Ca3IrO5 in C2/c; DFT-r2SCAN; average volume per atom 13 Å³/atom
RuY2LuGdBr5 in P1, triclinic; DFT-r2SCAN; average volume per atom 30 Å³/atom
Ta5Ge in Cm, monoclinic; DFT-r2SCAN; average volume per atom 18 Å³/atom
GeSe in P2_1/m, monoclinic; optB86b-vdW; average volume per atom 24 Å³/atom [expt.: GeSe (Pnma): volume 22.91 Å³/atom (diffraction)]
GeSeS3 in Pc; r2SCAN+rVV10; average volume per atom 26 Å³/atom
Sn3InBaCs3 in C2/c, monoclinic; DFT-r2SCAN; average volume per atom 44 Å³/atom
Cu2GeSb2S6 in Cmc2_1, orthorhombic, spin polarisation off; optB86b-vdW; average volume per atom 23 Å³/atom
RuCuLaSrO6 in Pc, monoclinic; r2SCAN+U; average volume per atom 12 Å³/atom
NiCu2O3 in P-1, triclinic; r2SCAN+U; average volume per atom 10 Å³/atom
Sn2ZnCa in P3m1, trigonal; DFT-r2SCAN; average volume per atom 27 Å³/atom
TaNbPd in P4/nmm; DFT-r2SCAN; average volume per atom 17 Å³/atom
Mo4AlN5 in Cm, monoclinic; DFT-r2SCAN; average volume per atom 10 Å³/atom
V2MgSe3 in P6_3/mmc, hexagonal; r2SCAN+rVV10; average volume per atom 19 Å³/atom
Ti2CoY2N5 in C2/m, monoclinic; DFT-r2SCAN; average volume per atom 13 Å³/atom
ScLiO2 in I4_1/amd, tetragonal; DFT-r2SCAN; average volume per atom 10 Å³/atom
Ti2Se5 in P2_1/m, monoclinic; DFT-r2SCAN; average volume per atom 23 Å³/atom